First-principles data

Crystal  Space group  System  Functional  Remark  Result  experimental value
silver aluminum telluride (AgAlTe2)  Pm, monoclinic  +1.5% uniaxial strain along [100]  PBEsol  -  volume per atom 27.0 Å^3/atom  unstrained AgAlTe2 (I-42d): volume 29.31 Å³/atom (diffraction)
TiS2  P-3m1  on the lattice of ZrS2  PBE+D3(BJ)  without LO-TO splitting  ω_max(Γ) 296 cm^-1  -